First-principles data

Pt₅Ag₃ (Amm2) was studied in DFT-r2SCAN, where its σ_abs/V for a small spherical nanoparticle in water at λ = 400–700 nm equals 17 μm²/μm³ and its σ_abs/V for a small spherical nanoparticle in water at λ = 700–1350 nm equals 3.2 μm²/μm³. zinc fluoborate (Zn(BF₄)₂) (C2/c) was studied in r2SCAN+rVV10, where its stiffness matrix element C11 equals 43.6 GPa, its stiffness matrix element C12 equals 18.5 GPa, its stiffness matrix element C13 equals 11.9 GPa, its stiffness matrix element C22 equals 12.6 GPa, its stiffness matrix element C23 equals 6.3 GPa and its stiffness matrix element C33 equals 21.9 GPa. Within r2SCAN+rVV10 shifted to the HSE06 gap, AgInAl₄Se₈ (C2) is found to have a refractive index in the long-wavelength limit of 2.44, a high-frequency dielectric constant of 5.97, a n(589 nm) of 2.61, a static electronic birefringence of 0.027, a birefringence (λ = 589 nm) of 0.038 and a direct absorption edge (α = 1 μm⁻¹) of 2.39 eV. La₂FeSbO₇ (Imma) was studied in r2SCAN+U, where its stiffness matrix element C11 equals 284 GPa, its stiffness matrix element C12 equals 111 GPa, its stiffness matrix element C13 equals 127 GPa, its stiffness matrix element C22 equals 287 GPa, its stiffness matrix element C23 equals 113 GPa and its stiffness matrix element C33 equals 266 GPa. R-manganese(IV) oxide was studied in DFT-HSE06, where its size of the largest magnetic moment inside any manganese atomic sphere equals 2.61 Bohr magnetons. Experimentally, MnO2 (rutile, P42/mnm) has an ordered moment of 2.34 μB (for Mn, neutron scattering). Sc₅Mg₂Pt₂In (P4/mbm) was studied in DFT-r2SCAN, where its maximum ρλ over the transport axes equals 31.7 ×10⁻¹⁶ Ω m². Within DFT-r2SCAN, Ti7VN8 (Fm-3m) is found to have a R(450 nm) of 26 %, a R(550 nm) of 68 %, a R(633 nm) of 75 % and a R(650 nm) of 76 %. Within DFT-r2SCAN, SrMg2PtAu (I4mm) is found to have an imaginary part of the interband dielectric function at 0.5 eV of 32, an imaginary part of the interband dielectric function at 0.75 eV of 43, an imaginary part of the interband dielectric function at 1 eV of 37, an imaginary part of the interband dielectric function at 1.25 eV of 20, an imaginary part of the interband dielectric function at 1.5 eV of 14 and an imaginary part of the interband dielectric function at 2 eV of 13. CaYAgTe2Se (Cmcm) was studied in DFT-HSE06, where its calculated band-gap energy equals 1.49 eV. Within DFT-r2SCAN, Ti₃Fe₃N (Fd-3m) is found to have a saturation magnetization of 0.59 T and a spin polarization P at the Fermi energy of 14 %. Within DFT-r2SCAN, ScMg2Ga3 (P4/mmm) is found to have a reflection dip wavelength λ_dip of 470 nm and a reflectivity at the dip of 64 %. Cu2MgF8 (P21/c) was studied in DFT-r2SCAN, where its Cu 3d electron count per atom (filled states) equals 8.8, its occupied Cu 3d band centre relative to the VBM equals -2.41 eV, its F 2p electron count per atom (filled states) equals 5.6 and its occupied F 2p band centre relative to the VBM equals -2.53 eV. HfZr₂Fe (C2/m) was studied in DFT-r2SCAN, where its unsigned on-site spin magnetic moment (Zr, w/ SOC) equals 0.17 Bohr magnetons and its unsigned on-site spin magnetic moment (Fe, w/ SOC) equals 1.62 Bohr magnetons. orthorhombic Cu₈GeS₆ was studied in DFT-r2SCAN, where its occupied S 3p band centre relative to the VBM equals -4.57 eV. Within DFT-r2SCAN, Th₃Al₂C₂ (I4/mmm) is found to have an average Th Bader charge of 1.64 e, an average Al Bader charge of -0.14 e and an average C Bader charge of -2.33 e. V₈MoRu₂ (C2/m) was studied in DFT-r2SCAN, where its Ru quadrupolar coupling constant C_Q (absolute value) equals 26.4 MHz and its highest Ru NQR frequency equals 7.91 MHz. Within DFT-HSE06, cordierite (Mg₂Al₄Si₅O₁₈) is found to have a calculated band-gap energy of 6.72 eV. MgGa₃Al (Cmce) was studied in DFT-r2SCAN, where its imaginary part of the interband dielectric function at 0.5 eV equals 186, its imaginary part of the interband dielectric function at 0.75 eV equals 138, its imaginary part of the interband dielectric function at 1 eV equals 106, its imaginary part of the interband dielectric function at 1.25 eV equals 89, its imaginary part of the interband dielectric function at 1.5 eV equals 61 and its imaginary part of the interband dielectric function at 2 eV equals 36. Within DFT-HSE06, LiCrSnF₆ (P312) is found to have a calculated band-gap energy of 4.26 eV. RhTi₃Se₆ (R-3) was studied in DFT-r2SCAN, where its magnetization M equals 0.00 μ_B/atom. CsRbHfCl₆ (P-31c) was studied in r2SCAN+rVV10, where its average Cs Bader charge equals 0.89 e, its average Rb Bader charge equals 0.89 e, its average Hf Bader charge equals 2.52 e and its average Cl Bader charge equals -0.72 e. ordered Ba₀.₇₅Ca₀.₂₅F₂ (I4/mmm) was studied in DFT-r2SCAN, where its d_NN(Ca–F) equals 2.44 Å and its d_NN(Ba–F) equals 2.65 Å. YMg₂ (Fd-3m) was studied in DFT-r2SCAN, where its bulk elastic modulus equals 44 GPa. Within DFT-HSE06, Y2PbAt2 (R-3m) is found to have a calculated band-gap energy of 0.43 eV.